[DFT-LDA] Sr2Ca2Mg2P2BiSb [Cm]: formation energy = -1.0 eV/atom
[AM05] CsKRb2Mg4Bi4 [I4mm]: cell volume per atom = 36 A^3/atom
[r²SCAN] Gd-In compound Gd2In [P6_3/mmc]: cell volume per atom = 29 A^3/atom [expt.: volume = 28.57 Å³/atom (diffraction)]
[HSE] Ta-Mo compound TaMo5 [Cmmm], (001) in-plane biaxial strain of +2% (remark: without LO-TO splitting): highest optical phonon frequency at Γ = 278 1/cm